Calculated properties

Na₂MgZrSe₄ in P2/m, under biaxial strain of -0.5% in the (010) plane / PBEsol / cell volume per atom: 22.5 Å3/atom
La₂NBi in P4/nmm / LDA / cell volume per atom: 26.1 Å3/atom
Ta₈AlGaGe₂ in P422, under biaxial strain of -1.2% in the (001) plane / PBEsol / cell volume per atom: 16.3 Å3/atom
TiIr in Cmmm / optB88-vdW / cell volume per atom: 15.1 Å3/atom; vs expt.: TiIr (P4/mmm): volume = 14.74 Å³/atom (diffraction)
ScNiMg in P6̄2m / rev-vdW-DF2 / cell volume per atom: 17.4 Å3/atom
Mg₃Pd₆Ag₂Au in C2/m, under biaxial strain of +0.8% in the (001) plane / HSE06 / cell volume per atom: 16.2 Å3/atom
CsLaTeSe in R3m / PBEsol / cell volume per atom: 38.2 Å3/atom
α-calcium / LDA / cell volume per atom: 38.0 Å3/atom; vs expt.: volume = 43.63 Å³/atom (299 K, diffraction)
CuAuCdGeS₃Te in P1 / HSE06 / cell volume per atom: 23.4 Å3/atom
Mo₂Rh in I4/mmm / r²SCAN / cell volume per atom: 15.0 Å3/atom
CoNi5 in Cmmm / PBEsol / cell volume per atom: 10.4 Å3/atom
WSnS4 in P-6m2 / HSE06+D3(BJ) / cell volume per atom: 18.9 Å3/atom
AgAl₅ in P4/mmm / SCAN+rVV10 / cell volume per atom: 16.0 Å3/atom
S (sulfur) in Cmcm, pressurized to 8 GPa / r2SCAN+D3(BJ) / cell volume per atom: 18.9 Å3/atom; vs expt.: S (Fddd) at ambient pressure: volume = 25.76 Å³/atom (298 K, diffraction)
ZrSnSSe₃ in P3m1, pressurized to 0.5 GPa / HSE06+D3 / cell volume per atom: 25.0 Å3/atom
ordered Ga₀.₂Al₀.₈N in Immm, +3% uniaxial strain parallel to [010] / r²SCAN / cell volume per atom: 8.6 Å3/atom